| Crystal | Symmetry | Case | Functional | Remark | Result | measured |
|---|---|---|---|---|---|---|
| ScPd2AgGa2 | P-3m1 | - | PET-OMat-S (machine-learned potential) | - | shear modulus (Hill average) 34.56 GPa; Young's modulus (Hill average) 93.65 GPa; elastic constant C11 194.7 GPa; elastic constant C12 98.84 GPa; elastic constant C13 73.16 GPa; elastic constant C33 124.2 GPa | - |
| spinel ZnGa2O4 | Fd-3m | at 3 GPa | GFN1-xTB (tight binding) | - | volume 11.3 Å³/atom | - |
| SnPb3Se3Te | R3m | - | r2SCAN | - | calculated smallest direct gap 1.251 eV | - |
| Cu4SiP | R-3m | - | PBEsol | - | elastic constant C33 209.7 GPa; elastic constant C44 42.52 GPa; Drude plasma energy (mean over directions) 7.715 eV; Drude plasma energy (in the basal plane) 7.856 eV; Drude plasma energy (along c) 7.427 eV; resistivity times mean free path, ρλ (mean over directions) 7.657 10⁻¹⁶ Ω m² | - |
| ordered MoSn1.5Ge0.5 | Fmm2 | - | r2SCAN | - | volume 19.8 Å³/atom | - |
| InAl2PAs2 | I-4m2 | - | MS2 | - | mean electron mass 0.34 m_e | - |
| L12-ordered CoPd3 | - | - | HSEsol | - | volume 14.1 Å³/atom | - |
| ordered Mg0.5Hg0.5O | R-3m | - | PBEsol | - | lowest optical phonon at the zone centre (negative if imaginary) 134.7 cm⁻¹; mean electronic relative permittivity 5.399; long-wavelength refractive index (mean over directions) 2.324; birefringence (extraordinary less ordinary index) 0.318 | - |
| PtCoO2 | R-3m | +1.5% shear strain between [0001] and [11-20] | PBEsol | - | phonon-limited resistivity at 300 K 3.9 μΩ cm | unstrained PtCoO2 (R-3m): resistivity 1.82 μΩ cm (in the basal plane, 295 K, ion-beam-patterned bars) |
| ordered GaSe0.75S0.25 | P6_3mc | +2.4% biaxial strain in (0001), no Poisson relaxation | HSE06+D3(BJ) | - | lowest optical phonon at the zone centre (negative if imaginary) 13.74 cm⁻¹ | - |
| AuF | I41/amd | - | r2SCAN | - | density 9.340 g/cm³; lattice constant a 6.523 Å | - |
| HfCuAl | P4/nmm | - | r2SCAN | - | density of states within about 0.2 eV of the Fermi level 0.612 states/eV per atom; Drude plasma energy (mean over directions) 4.395 eV; Drude plasma energy (in the basal plane) 4.946 eV; Drude plasma energy (along c) 3.003 eV; resistivity times mean free path, ρλ (mean over directions) 13.28 10⁻¹⁶ Ω m²; resistivity times mean free path, ρλ (in the basal plane) 10.66 10⁻¹⁶ Ω m² | - |
| In2Ga2SSe3 | R3m | - | r2SCAN+D3(BJ) | - | energy of formation -0.66 eV/atom | - |
| ZnSiP2 | P-4m2 | - | LAK | - | energy of formation -0.38 eV/atom | ZnSiP2 (I-42d): formation enthalpy -123.9 kJ/mol, or -0.321 eV/atom |
| Ti2GeO | R3m | - | PBEsol | - | density of states within about 0.2 eV of the Fermi level 0.629 states/eV per atom; mean Fermi velocity 2.643 10⁵ m/s | - |
| YHBr2 | P6_3/mmc | - | MS-PBEl | doubtful: it includes the strain energy of another functional's geometry | energy of formation -1.58 eV/atom | - |